[r²SCAN] RhCuAl2 (space group Fm-3m): resistivity at 300 K = 10.7 μΩ cm
[PET-OMat-S (machine-learned potential)] Pt3Pd (space group Pm-3m): volume = 15.5 Å³ per atom
[HSE] Au5Ag (space group Cmmm), +0.5% uniaxial strain along [010]: density of states within about 0.2 eV of the Fermi level = 0.224 states/eV per atom
[HSE] B20 RuGe (space group P213), +2.25% biaxial strain in the (111) plane: volume = 14.5 Å³ per atom
[LAK] Sn5Ge4Si3 (space group P3m1) (remark: doubtful: it includes the strain energy of another functional's geometry): formation energy = 0.20 eV per atom
[HSE] MgLa2InN (space group P4/mmm): volume = 23.9 Å³ per atom
[GGA-PBEsol] cubic antiperovskite Ca3NBi, at 1 gigapascals: volume = 22.4 Å³ per atom [observed: Ca3NBi (Pm-3m) at ambient pressure: volume 23.36 Å³/atom (diffraction)]
[GGA-PBEsol] Ti3C2 (space group P-3m1): formation energy = -0.81 eV per atom
[SevenNet-l3i5+D3(BJ) (machine-learned potential)] InSbF6 (space group C2/m) (remark: without LO-TO splitting): highest zone-center phonon frequency = 514 cm⁻¹
[GGA-PBEsol] BSi2Sb (space group I-42d): volume = 18.3 Å³ per atom
[GGA-PBEsol] CaAgAl6 (space group P4/mmm): lowest optical phonon at the zone centre (negative if imaginary) = 93.45 cm⁻¹, resistivity from phonons at 300 K (in the basal plane) = 13.64 μΩ cm, resistivity from phonons at 300 K (along c) = 26.30 μΩ cm, electron-phonon coupling constant λ = 0.274, electrons' mean free path at 300 K = 15.23 nm
[LDA] MgPb3Sn2Te6 (space group C2/m) (remark: doubtful: it includes the strain energy of another functional's geometry): formation energy = -0.38 eV per atom
[HSE] ZrAgGa (space group Amm2): volume = 18.3 Å³ per atom
[r²SCAN+D4] Si2CN4 (space group Aea2), (001) plane strained biaxially by -0.5%: lowest optical phonon at the zone centre (negative if imaginary) = 87.18 cm⁻¹, mean electronic relative permittivity = 3.349, long-wavelength refractive index (mean over directions) = 1.830
[LDA] CuAlF5 (space group Immm): calculated band gap = 0.00 eV
[HSE] ordered Sr0.5Ca0.5N2 (space group C2): formation energy = -0.32 eV per atom
[r²SCAN] RhPt2Sn2 (space group P-3m1): lowest optical phonon at the zone centre (negative if imaginary) = 43.53 cm⁻¹
[r²SCAN] Nb2Pt (space group I4/mcm) (remark: without LO-TO splitting): highest zone-center phonon frequency = 264 cm⁻¹
[LDA] NbMo2Se2Te4 (space group P3m1), at 4.5 gigapascals: density of states within about 0.2 eV of the Fermi level = 0.400 states/eV per atom
[SevenNet-0 (machine-learned potential)] Nb3VGa2C2 (space group P3m1) (remark: without LO-TO splitting): highest zone-center phonon frequency = 619 cm⁻¹
[GGA-PBEsol] cubic perovskite SrSiO3, at 15 gigapascals (remark: without LO-TO splitting): highest zone-center phonon frequency = 709 cm⁻¹
[SCAN+rVV10] ZrNbAlGa3 (space group R3m): density of states within about 0.4 eV of the Fermi level = 0.346 states/eV per atom, energy of mixing from ZrNbAl4 and ZrNbGa4 in the F-43m structure = -36.59 meV/atom
[PET-MAD-S 1.6 (machine-learned potential)] Pd8Zn (space group I4/mmm): lowest optical phonon at the zone centre (negative if imaginary) = 107.8 cm⁻¹
[r²SCAN] PtCd (space group P4/mmm): volume = 17.0 Å³ per atom
[r²SCAN] AgNiZn2 (space group P4/mmm), same cell size and shape as RhNiZn2: lowest optical phonon at the zone centre (negative if imaginary) = 60.98 cm⁻¹
[HSE06+BSE] BaSi6N8O (space group Imm2), (001) plane strained biaxially by -1.2%: binding energy of the lowest direct exciton = 0.609 eV, refractive index at 589 nm with excitons = 2.096
[GFN1-xTB (tight binding)] SiC (space group Imm2), +1.5% biaxial strain in the (010) plane: volume = 11.9 Å³ per atom [observed: unstrained SiC (R3m): volume 10.36 Å³/atom (diffraction)]
[r²SCAN] AuFeI4 (space group I-4) (remark: not the ground state): largest spin moment on one atom = 3.738 μB
[r²SCAN] CsRbAl2S4 (space group C2): lattice constant a = 7.468 Å, lattice constant b = 12.11 Å, lattice constant c = 5.766 Å, density = 2.766 g/cm³, mean distance to the nearest neighbour = 2.595 Å, β of the conventional cell = 112.7 °
[PBEsol+D3(BJ)] MgCdH2O2F2 (space group Pm) (remark: doubtful: it includes the strain energy of another functional's geometry): formation energy = -2.00 eV per atom
[r²SCAN] K2YO6I (space group Fm-3m), (001) plane strained biaxially by +1% (remark: without LO-TO splitting): highest zone-center phonon frequency = 781 cm⁻¹
[PET-OMat-S (machine-learned potential)] GaAlNP (space group P3m1): lowest optical phonon at the zone centre (negative if imaginary) = 108.2 cm⁻¹